Computed values

Cu2CdGeS3Te (#8), (010) facet, 7.9 Å thick film
functional: r2SCAN meta-GGA
VBM depth below vacuum: 5.62 eV

Sn2AsTe (#160), P_{As}, 1 out of 7
functional: DFT (PBEsol)
average DOS within approximately ±0.4 eV of the Fermi level: 0.400 states/eV per atom

CdSiPAs (Cc)
functional: HSE06 hybrid DFT
calculated Eg^dir: 1.833 eV
mh* (harmonic average over directions): 0.232 m₀

Sc2S2BrI (Pmm2), sheet, 1 layer
functional: rVV10
remark: doubtful
VBM depth below vacuum: 6.27 eV

ScO2 (C2/m), (010) surface, 8.4 Å film
functional: DFT (PBEsol)
VBM depth below vacuum: 4.56 eV

Zr4HfWPd2Si8 (#8)
functional: SevenNet-0 (machine-learned potential)
remark: doubtful: it relaxed to a cell whose proportions differ from the given one's by over 8%
B0: 146 GPa

La2NbO5 (#87), F_{O} (next to 4 La), 1 out of 20
functional: WC
calculated widest DOS gap near the Fermi level EF: 0.977 eV
calculated gap between the highest occupied and lowest unoccupied levels: 0.000 eV

Sc5BiSe4 (#71), (100) facet, 7.8 Å thick film
functional: DFT (PBEsol)
electron work function: 3.53 eV

PtNi3 (#139), (100) facet, 7.2 Å thick film
functional: HSE06 hybrid DFT
remark: doubtful: the cells may be in different spin or electronic states, so their differences needn't come from the stated change
magnetic moment: 0.81 Bohr magnetons per atom

MoGaO4 (I41md), neutral H interstitial, 36-atom cell, from the pure elements
functional: r2SCAN+D3(BJ)
remark: doubtful: it includes the strain energy of another functional's geometry
energy of formation: -0.19 eV

CsCaMnCl6 (C2), neutral Cs interstitial, 27-atom cell, from the pure elements
functional: r2SCAN+rVV10
remark: doubtful: it includes the strain energy of another functional's geometry
energy of formation: -3.65 eV

ilmenite-type magnesium metagermanate (#148), C_{Ge}, 1 out of 8
functional: r2SCAN meta-GGA
remark: doubtful
ΔE_sub: 3.55 eV

YCu2Ga2 (#139)
functional: DFT (PBEsol)
average DOS within approximately ±0.4 eV of the Fermi level: 0.482 states/eV per atom

Cs3CrF6 (Fm-3m)
functional: vdW-DF
calculated energy band gap: 2.68 eV

Zr5TaSi4 (#83), Si_{i}^{0}, 30-atom supercell, elemental reference states
functional: HSE06 hybrid DFT
remark: doubtful: it includes the strain energy of another functional's geometry
energy of formation: 0.37 eV

In5AlP4Sb2 (#25), V_{P}^{0} (site 1 of 3), 24 atoms per supercell
functional: r2SCAN meta-GGA
calculated gap between the highest occupied and lowest unoccupied levels: 0.000 eV

LaIrCoSi2 (#119), V_{Co}^{0}, 25-atom supercell, elemental reference states
functional: r2SCAN+rVV10
energy of formation: 1.56 eV

SbTeCl (#156), V_{Cl}^{0}, 27-atom supercell, elemental reference states
functional: PET-OMat-S+D3(BJ) (machine-learned potential)
energy of formation: 2.33 eV

delafossite ScCuO2 (#166), La_{Sc}, 1 out of 13
functional: HSE06 hybrid DFT
remark: doubtful: it includes the strain energy of another functional's geometry
ΔE_sub: 1.50 eV

NiGaF6 (R-3), (10-10) surface, 7.1 Å film
functional: DFT-LDA
largest on-site spin moment: 1.942 Bohr magnetons

InAl3N4 (P21), C substituting for N (site 1 of 4), 1 in 16
functional: DFT (PBEsol)
ΔE_sub: 4.74 eV

V2AgO6 (#2)
functional: DFT (PBEsol)
B0: 37 GPa

CoRhNi4Si6 (I4/mmm)
functional: MACE-MPA-0 (machine-learned potential)
highest Gamma-point phonon wavenumber of the calculated cell: 324.3 1/cm

Rh4As4Te3Se (#146)
functional: HSE06 hybrid DFT
calculated energy band gap: 0.90 eV

CoNi7 (#225), B_{i}^{0}, 32 atoms per supercell
functional: DFT (PBEsol)
largest atomic shift in the host crystal: 0.140 angstrom

YPdGe2 (#63), (001) facet, 8.5 Å thick film
functional: HSE06 hybrid DFT
average DOS within approximately ±0.2 eV of the Fermi level: 0.366 states/eV per atom

strontium zinc oxide (#166)
functional: r2SCAN meta-GGA
volume: 18.9 Å3/atom
experiment: SrZnO2 (Pnma): volume 13.90 Å³/atom (diffraction)

Ba2CaMoO6 (#12), (010) facet, 5.9 Å thick film
functional: HSE06 hybrid DFT
remark: doubtful: it includes the strain energy of another functional's geometry
E_surf: 0.87 J m⁻²

BaSr2Au3O6 (#12)
functional: TM
volume: 20.8 Å3/atom

CrPdAs (#189), (10-10) facet, 16.8 Å thick film
functional: r2SCAN meta-GGA
average DOS within approximately ±0.2 eV of the Fermi level: 0.300 states/eV per atom
spin polarization near the Fermi level: 37.30 %
largest on-site spin moment: 3.767 Bohr magnetons

ordered Si0.5Ge2.5C2 (#8)
functional: DFT (PBEsol)
volume: 13.2 Å3/atom

ZrS2 (P21/m), (100) surface, 4.8 Å film
functional: HISS
VBM depth below vacuum: 6.91 eV
experiment: ZrS2 (P-3m1): ionisation energy 6.9 eV (single crystal, (001) face, photoemission threshold)